Benchmark for Hf11Ga10 (I4/mmm)

### Volume
| source | value | notes |
|---|---|---|
| experiment | 18.54 Å³/atom | diffraction |
| r2SCAN | 18.51 Å³/atom | calculated |